First-principles data

* As3 Cs1 Hg1 O6 [#146], +2% biaxial strain in the (0001) plane, other dimensions held: DFT (r2SCAN) hole mass (harmonic mean over directions) 0.949 m_e, energy relative to the unstrained cell 2.094 meV/atom, mean in-plane stress, positive in tension 1.029 GPa
* Al2 As1 Ga1 N2 [#119]: DFT (LDA) volume 14 Å³/atom
* ordered Sc₀.₇₅Al₀.₂₅N [#166], -1% uniaxial strain along [11-20]: DFT-PBE volume 11 Å³/atom
* Bi4Te3Se3, sheet: PBE0@PBE ionization energy 6.3 eV
* AgVS2 [C2/m], on the lattice of AgCrS2: DFT-PBEsol net magnetic moment 0.0 μB/atom
* RuO2 [P42/mnm]: GFN1-xTB (tight binding) volume 11 Å³/atom; vs lab value: volume = 10.46 Å³/atom (diffraction)
* F3 I1 [#36]: GW (G₀W₀@PBE) theoretical smallest direct gap 4.877 eV
* Al1 Ga2 Sb3 [#44]: PBE0@PBE theoretical band gap 1.4 eV
* Co8 Cu1 Mo1 Nb2 [#115]: DFT-PBE (remark: doubtful) net magnetic moment 0.8 μB/atom
* O6 Si2 Sn1 [#5]: HSE06@PBE theoretical band gap 5.3 eV
* Al5PAs4 [Cm]: DFT (r2SCAN) volume 22 Å³/atom
* YSc2In2N5 [Imm2], +1.6% biaxial strain in the (001) plane: DFT-PBEsol longest distance from In to its first shell of neighbours 2.391 Å, strain normal to the (001) plane -0.903 %
* Mo1 N1 [#194], -0.8% biaxial strain in the (0001) plane: DFT (r2SCAN) (remark: without LO-TO splitting) highest zone-center phonon frequency 612 cm-1
* Ge1 Sb2 Se1 Te3, 2D slab, +1% biaxial strain in its plane: HSE06@PBE (remark: doubtful) electron affinity 3.8 eV
* ordered AlP₀.₅As₀.₅ [#160]: PBE+D3(BJ) volume 22 Å³/atom
* Cd1 P4 [#14], +0.75% uniaxial strain along [001]: DFT-PBEsol energy relative to the unstrained cell 0.320 meV/atom, uniaxial stress, positive in tension 0.732 GPa
* Ga1 In5 N6 [#8], +1.6% uniaxial strain along [001]: DFT (LDA) energy relative to the unstrained cell 1.599 meV/atom, uniaxial stress, positive in tension 2.476 GPa
* beta-FeB [#62], +2.4% biaxial strain in the (001) plane, other dimensions held: DFT-PBE mean distance to the nearest neighbour 1.981 Å, shortest distance from B to its first shell of neighbours 1.816 Å, longest distance from B to its first shell of neighbours 1.816 Å
* ordered ZrGe₀.₇₅Sn₀.₂₅ [#156]: PET-MAD-S 1.6 (machine-learned potential) volume 22 Å³/atom
* ordered Ba₀.₅Sr₀.₅ZrO₃ [#123], at 1.5 GPa: rigid-ion Morse (force field) volume 14 Å³/atom
* ReAg2Cl6 [R-3]: rVV10 (remark: not the ground state) lowest optical phonon at the zone centre (negative if imaginary) 17.20 cm⁻¹
* InAl3Sb4 [Amm2]: DFT-PBEsol lowest optical phonon at the zone centre (negative if imaginary) 33.21 cm⁻¹
* F5 Li2 O1 Sb1 [#144], -1.6% biaxial strain in the (0001) plane: MACE-MPA-0 (machine-learned potential) volume 12 Å³/atom
* PbSr3F8 [C2/m]: DFT-PBEsol (remark: doubtful) hole mass (harmonic mean over directions) 4.913 m_e